Simulation summary

AMSET without the carriers' screening of phonons (r2SCAN's bands fitted to HSE06's, with spin-orbit coupling) predicts that WSeS (space group Pnma) (temperature: 300, bands: hse06, carriers: holes, doping: 19) has a fraction of hole scattering due to polar phonons in the pure crystal at 300 K of 24 %, an inverse hole lifetime due to polar phonons in the impurity-free crystal at 300 K of 0.8 per ps and a p-type Seebeck coefficient S (10¹⁹ cm⁻³, 300 K, AMSET) of 290 μV K⁻¹.
r2SCAN+U predicts that VMg₂O₃ (space group Immm) (temperature: 300) (remark: without scattering by spins) has a phonon thermal conductivity κph in the direction where it is highest, from the Boltzmann equation with r2SCAN+U at 300 K of 38.71 W/m·K, a directionally averaged isotopically pure lattice thermal conductivity κ_lat at 300 K from the Boltzmann transport equation with r²SCAN+U of 36.17 W/m·K, a lattice thermal conductivity along the a axis at 300 K from the Boltzmann transport equation with r2SCAN+U of 38.71 W/m·K, a b-axis κL at 300 K from the phonon BTE with r2SCAN+U of 33.57 W/m·K and a phonon thermal conductivity in the c direction at 300 K from the BTE with r2SCAN+U force constants of 30.76 W/m·K.
Boltzmann equation in r2SCAN, with Na's mass set to 6.9 predicts that PbNa₂O₃ (space group C2/c) (temperature: 300, mass of: Na, mass: 6.9) has an average lattice thermal conductivity at 300 K (BTE, r2SCAN) with the atomic mass of one element changed of 3.99 W/m·K, a r2SCAN Boltzmann-transport lattice thermal conductivity κl along the best-conducting direction at 300 K after mass substitution on one element of 4.72 W/m·K, a smallest principal component of the lattice thermal conductivity tensor at 300 K from the Boltzmann transport equation with r²SCAN and a modified mass for one element of 3.06 W/m·K, a ratio of κph along the most conductive direction to that along the least conductive at 300 K with one element assigned a different mass (Boltzmann transport, r²SCAN meta-GGA) of 1.54, a mean phonon thermal conductivity of the isotopically pure crystal at 300 K from the Boltzmann transport equation in r2SCAN, with the mass of one element altered of 3.99 W/m·K and an average phonon linewidth-to-frequency ratio at 300 K from the r2SCAN Boltzmann transport equation with the mass of one element modified of 4.32 %.
r2SCAN+rVV10 gives CdAg₂SiTe₄ (space group I-42m) a min ω_opt(Γ) of 25 cm^-1, a highest zone-centre phonon wavenumber with the longitudinal-optical (LO) correction of 359 cm^-1 and a largest principal static dielectric constant of 12.1.
In the lab, Ti0.75Nb0.25C (alloy, Fm-3m) shows a Young's modulus of 497 GPa (nanoindentation). r2SCAN+rVV10 predicts that NbTi₃C₄ (space group R-3m) has a shear modulus G of 208 GPa and a modulus of elasticity in tension of 499 GPa.
r²SCAN predicts that AgRu₅Sc₆ (space group Immm) has a magnetic moment of 0.00 μB per atom.
r2SCAN+rVV10 predicts that Sb₂AsS₂ (space group C2/m) has a shear modulus G of 22 GPa and a modulus of elasticity in tension of 55 GPa.
a calculation of the electrons' pair interaction (RPA screening on LDA's bands) gives PtBa₂K₂ (space group R-3m) a screened Coulomb interaction parameter μ of 0.29.